tetragonal YScInN₃ (space group P4/nmm), (100) facet, slab thickness = 6.6 Å
functional: r2SCAN meta-GGA
VBM depth below vacuum: 3.89 eV

LaSeCl (space group Pnma), (100) surface, 15.0 Å film
functional: TASK
VBM depth below vacuum: 5.98 eV

Cs2Ga2As2O (space group C2/m), (110) surface, 7.6 Å film
functional: DFT (PBEsol)
VBM depth below vacuum: 3.11 eV

trigonal As₂Se₃ (arsenic selenide) (space group P3̄m1), two-dimensional structure, 1 ML
functional: HISS
VBM depth below vacuum: 5.80 eV

Y2CBr2 (space group R-3m), sheet, 3 layers
functional: DFT-LDA
VBM depth below vacuum: 5.89 eV

tetragonal antiperovskite Li₂HOCl, two-dimensional structure, 1 ML
functional: TASK
remark: doubtful
VBM depth below vacuum: 9.23 eV

monoclinic ordered WS₁.₅Te₀.₅ (space group C2/m), two-dimensional structure, 4 ML
functional: r2SCAN+D3(BJ)
VBM depth below vacuum: 4.37 eV

trigonal ScSiTe₃ (space group P3̄1m), two-dimensional structure, 2 ML
functional: N12
VBM depth below vacuum: 5.04 eV

rhombohedral ordered Hg₀.₂₅Zn₀.₇₅S₀.₇₅Se₀.₂₅ (space group R3m), (112̄0) facet, slab thickness = 9.8 Å
functional: HSE06 hybrid DFT
VBM depth below vacuum: 6.39 eV

hexagonal YH₃O₃ (space group P6₃/m), (0001) facet, slab thickness = 5.2 Å
functional: SCAN
VBM depth below vacuum: 5.76 eV

monoclinic ZrS₂ (zirconium disulfide) (space group P2₁/m), (100) facet, slab thickness = 4.8 Å
functional: r2SCAN meta-GGA
VBM depth below vacuum: 6.22 eV
measured: ZrS2 (P-3m1): ionisation energy 6.9 eV (single crystal, (001) face, photoemission threshold)

tetragonal Tl₂ZnF₄ (space group I4/mmm), (100) facet, slab thickness = 8.2 Å
functional: HSE06 hybrid DFT
VBM depth below vacuum: 7.19 eV

hexagonal CsY₂TlSe₄ (space group P6̄m2), (112̄0) facet, slab thickness = 4.1 Å
functional: HSEsol
VBM depth below vacuum: 5.76 eV

GdPdSb, (10-10) film, about 8 Å thick
functional: HSE06 hybrid DFT
VBM depth below vacuum: 4.49 eV

tetragonal SrLa₂S₂F₄ (space group I4/mmm), (100) facet, slab thickness = 4.0 Å
functional: HSE06 hybrid DFT
VBM depth below vacuum: 6.21 eV

tetragonal BaHgAsF (space group P4/nmm), (100) facet, slab thickness = 6.7 Å
functional: r2SCAN meta-GGA
VBM depth below vacuum: 3.51 eV

monoclinic ScWN₃ (space group P2₁/m), (010) facet, slab thickness = 6.9 Å
functional: r2SCAN meta-GGA
VBM depth below vacuum: 4.54 eV

orthorhombic BeCdSe₂ (space group Pmc2₁), (010) facet, slab thickness = 13.9 Å
functional: HSE06 hybrid DFT
VBM depth below vacuum: 5.94 eV

tetragonal RbNaS (space group P4/nmm), (100) facet, slab thickness = 9.3 Å
functional: sX-LDA
VBM depth below vacuum: 3.99 eV

monoclinic NiPSe₃ (nickel phosphorus triselenide) (space group C2/m), two-dimensional structure, 1 ML
functional: HSE06 hybrid DFT
remark: not the ground state
VBM depth below vacuum: 5.75 eV

rhombohedral GdZnPO (space group R3̄m), (112̄0) facet, slab thickness = 3.9 Å
functional: HSE06 hybrid DFT
VBM depth below vacuum: 5.02 eV

rhombohedral ordered AlP₀.₅As₀.₅ (space group R3̄m), (112̄0) facet, slab thickness = 3.6 Å
functional: SCAN+rVV10
VBM depth below vacuum: 4.81 eV

cubic SrLaAuGe (space group F4̄3m), (110) facet, slab thickness = 5.3 Å
functional: DFT (PBEsol)
VBM depth below vacuum: 2.90 eV

TlSe-type In₀.₅Ga₀.₅Te (space group I4/mcm), (100) facet, slab thickness = 4.1 Å
functional: HISS
VBM depth below vacuum: 5.61 eV

half-Heusler ZrPdGe, (110) facet, slab thickness = 8.6 Å
functional: mTASK
VBM depth below vacuum: 3.30 eV

monoclinic ordered In₀.₂Ga₀.₄Al₀.₄P (space group Cm), (010) facet, slab thickness = 5.9 Å
functional: DFT (PBEsol)
VBM depth below vacuum: 5.52 eV

tetragonal In₂SbBi (space group I4̄2d), (110) facet, slab thickness = 7.0 Å
functional: DFT-LDA
VBM depth below vacuum: 4.42 eV

monoclinic B₇N₄P₃ (space group Cm), two-dimensional structure, 1 ML
functional: rVV10
VBM depth below vacuum: 4.42 eV

orthorhombic Sr₂HgAsSb (space group Cmc2₁), (100) facet, slab thickness = 9.2 Å
functional: r2SCAN+D3(BJ)
VBM depth below vacuum: 4.21 eV

monoclinic ordered Hf₀.₇₅Ti₀.₂₅Se₂ (space group P2/m), two-dimensional structure, 1 ML
functional: r2SCAN+D3(BJ)
VBM depth below vacuum: 5.74 eV

Bi2Sb4S3Te6 (space group Cm), sheet, 2 layers
functional: PBEsol+D3(BJ)
VBM depth below vacuum: 4.97 eV

orthorhombic CsRbTe₃ (space group Cmc2₁), (110) facet, slab thickness = 6.8 Å
functional: HSE06 hybrid DFT
VBM depth below vacuum: 4.31 eV